Experimentally, SrTiO3 (Pm-3m) has a density of 5.122 g/cm³ (293 K). With PBE, we obtain for STO (SrTiO3) (space group #99) an a-axis length of 3.933 angstrom, a unit-cell parameter c of 3.983 angstrom, a density of 4.946 g cm⁻³, a ⟨dNN⟩ of 2.078 angstrom and a minimum distance from Ti to any other atom of 1.864 angstrom.
Calculations on ordered Zr0.25Ti0.75Si0.5Ge0.5 (space group #6) with PBE yield a volume per atom of 16.4 Å3/atom.
With optB88-vdW, we obtain for Na6SnWO8 (space group P2) a calculated lowest direct bandgap of 2.551 eV.
In experiments on Cs2PbSnI6 (alloy, Pnma), the band gap is 1.35 eV (film, optical absorption onset). With HSE06@PBE, we obtain for Cs2PbSnI6 (space group Pmc21) (+1.5% biaxial strain in the (001) plane) a calculated electronic band gap of 2.65 eV.